DFT results

## Ni3Al2Si (space group P4/mmm)
SevenNet-0 (machine-learned potential) results
formation enthalpy: -0.6 eV per atom

## tetragonal MgCdS2 (space group P4/mmm, no. 123)
hybrid DFT (HSE06) results
volume: 19 Å³/atom

## monoclinic SnCu (space group P2_1/m, no. 11)
PET-OMat-S (machine-learned potential) results
formation enthalpy: 0.0 eV per atom

## Sr2TlInCl2Br4 (space group Pm)
DFT (PBEsol) results
harmonic average of the effective mass of holes over crystal directions: 1.807 m_0
VRH shear modulus G: 6.20 GPa
isotropic Young's modulus in the Voigt–Reuss–Hill (VRH) scheme: 16.13 GPa
highest phonon frequency at q = 0 for the cell used in the calculation: 185.1 cm^-1
enthalpy of mixing ΔH_mix from the P21/m end members SrInClBr2 and SrTlClBr2: 0.372 meV atom⁻¹
Poisson's ratio (Voigt–Reuss–Hill average): 0.300

## monoclinic W2InScN6 (space group Pm, no. 6), -2% biaxial strain parallel to (100)
DFT (LDA) results
volume: 14 Å³/atom

## Na2Rh (space group Fm-3m), at 4 GPa
DFT (LDA) results
DOS near EF (about ±0.2 eV): 1.218 states/eV per atom
average Fermi velocity: 1.853 10⁵ m/s
highest spin moment of any atom: 0.000 μB

## orthorhombic NiCoB2 (space group Amm2, no. 38)
DFT (r2SCAN) results
theoretical bandgap: 0.0 eV

## LiYS2 (space group I41/amd), -1.6% biaxial strain in the (001) plane
hybrid DFT (HSE06) results
theoretical Eg^dir: 2.969 eV

## delafossite InAgO2 (space group R-3m, no. 166), uniaxial strain ε = +2.4% along [1-100]
rMS-RPBEl results
ΔE vs. the undeformed cell: 2.897 meV atom⁻¹
uniaxial tensile stress (negative in compression): 2.786 GPa

## chalcopyrite CuGaSe2 (space group I-42d), +1% biaxial strain in the (100) plane
hybrid DFT (HSE06) results
volume: 22 Å³/atom
lab value: unstrained CuGaSe2 (I-42d): volume 21.76 Å³/atom (293 K, diffraction)

## Si5C (space group I-4m2), +1.5% biaxial strain in the (001) plane
OFR2 results
DOS near EF (about ±0.2 eV): 0.035 states/eV per atom
ΔE vs. the undeformed cell: 4.423 meV atom⁻¹
average of the two in-plane principal stresses (tension taken as positive): 3.008 GPa

## La2Zr2O7 (space group C2/m), on the lattice of Y2Zr2O7
DD-RSH-CAM results
theoretical Eg^dir: 7.003 eV